First-principles data

r2SCAN+D4 run on silver diphosphide (P21/c), (001) surface, 7.2 Å thick film finished: ionization potential (IP) = 5.09 eV
HSE06@PBE run on Sn2HfSe6 (C2/m), 2D sheet, number of layers: 2 finished: ionization potential (IP) = 6.27 eV
PBE run on GeSiN2O (Cc), (010) surface, 8.5 Å film finished: ionization potential (IP) = 6.56 eV
PBE+D3 run on CdCl2 (R-3m), sheet, 2 layers finished: ionization potential (IP) = 8.01 eV
HSE06@PBE run on PbSnTe2 (R-3m), (11-20) surface, 9.0 Å film finished: ionization potential (IP) = 4.74 eV
PBE+D3 run on CdI2-type magnesium dibromide (P-3m1), 2D sheet, number of layers: 2 finished: ionization potential (IP) = 7.22 eV
PBE+D3(BJ) run on MoSTe (Cm), 2D sheet, number of layers: 2 finished: ionization potential (IP) = 4.95 eV
rev-vdW-DF2 run on MoWSe4, sheet finished: ionization potential (IP) = 5.43 eV
LDA run on rhombohedral boron nitride, 2D sheet, number of layers: 5 (remark: doubtful) finished: ionization potential (IP) = 5.55 eV
PBE run on Al2TeSe, 2D sheet (remark: doubtful) finished: ionization potential (IP) = 5.51 eV
LDA run on MoTe2, neutral Te vacancy in a sheet, 36-atom cell (remark: doubtful) finished: ionization potential (IP) = 5.10 eV
PBE run on GaAlN2 (P4/mmm), (110) surface, 10.4 Å film finished: ionization potential (IP) = 4.30 eV
PBE0@PBE run on AlGa4P5, film with its surfaces parallel to the (100) planes, ~9 Å thick ({310} of the parent cubic lattice), outermost Ga replaced by In finished: ionization potential (IP) = 5.22 eV
r2SCAN+D3(BJ) run on zinc metagermanate ilmenite, (11-20) surface, 10.0 Å thick film (remark: doubtful: the cells may differ in a second way, such as a distortion that only some of them made, so their differences needn't come from the stated change) finished: ionization potential (IP) = 7.52 eV
PBE run on 3C-carborundum (F-43m), (110) surface, H-passivated thin film, t = 4.6 Å finished: ionization potential (IP) = 5.25 eV
PBEsol run on Sc2YN3, film with its surfaces parallel to the (110) planes, ~9 Å thick ({100} of the parent cubic lattice), outermost Y replaced by Al finished: ionization potential (IP) = 4.07 eV
PBE run on LN-type zinc metatitanate, (11-20) surface, 5.1 Å thick film finished: ionization potential (IP) = 6.60 eV
HSEsol run on ZnMgO2 (C2/m), (010) surface, 6.0 Å thick film finished: ionization potential (IP) = 5.79 eV
HSE06@PBE run on BaCd2P2 (P-3m1), (11-20) surface, 8.9 Å film finished: ionization potential (IP) = 4.21 eV
PBE run on Al2GaInN4 (I-4), (100) surface, 4.6 Å thick film finished: ionization potential (IP) = 4.63 eV
PBEsol run on Zn2SrBaO2S2 (Amm2), (010) surface, 9.6 Å thick film finished: ionization potential (IP) = 4.69 eV
LDA run on R8 Si (R-3), (11-20) surface, 11.8 Å film, hydrogen-capped finished: ionization potential (IP) = 4.68 eV
r2SCAN run on Al2In3As2Sb3 (Imm2), (100) surface, 8.9 Å thick film finished: ionization potential (IP) = 4.89 eV
PBEsol run on InZnScO4 (R3m), (11-20) surface, 6.8 Å thick film finished: ionization potential (IP) = 5.49 eV
r2SCAN+rVV10 run on silicon(IV) oxide (I41/amd), (100) surface, 5.3 Å thick film finished: ionization potential (IP) = 7.13 eV; vs measured: SiO2 (amorphous): ionisation energy 9.4 eV
HSE06 run on ZrSSe (P-3m1), 2D sheet, number of layers: 2 finished: ionization potential (IP) = 6.22 eV
PBE run on mercury(II) telluride (F-43m), (110) surface, 9.4 Å thick film finished: ionization potential (IP) = 5.00 eV; vs measured: HgTe (F-43m): ionisation energy 5.5 eV (photoelectric threshold)
LDA run on Al4PAs3 (Cm), (010) surface, 6.0 Å film finished: ionization potential (IP) = 5.73 eV
PBE run on 4H-germanium, (0001) surface, H-passivated thin film, t = 6.7 Å finished: ionization potential (IP) = 4.64 eV
MS2 run on SnGeS2Se2, 2D sheet (remark: doubtful) finished: ionization potential (IP) = 6.42 eV
r2SCAN run on Sb2Te3 (R-3m), sheet, 2 layers finished: ionization potential (IP) = 4.69 eV
PBE run on gallium monophosphide, (110) surface, 3.9 Å thick film finished: ionization potential (IP) = 5.61 eV; vs measured: ionisation energy 6.01 eV ((110) face)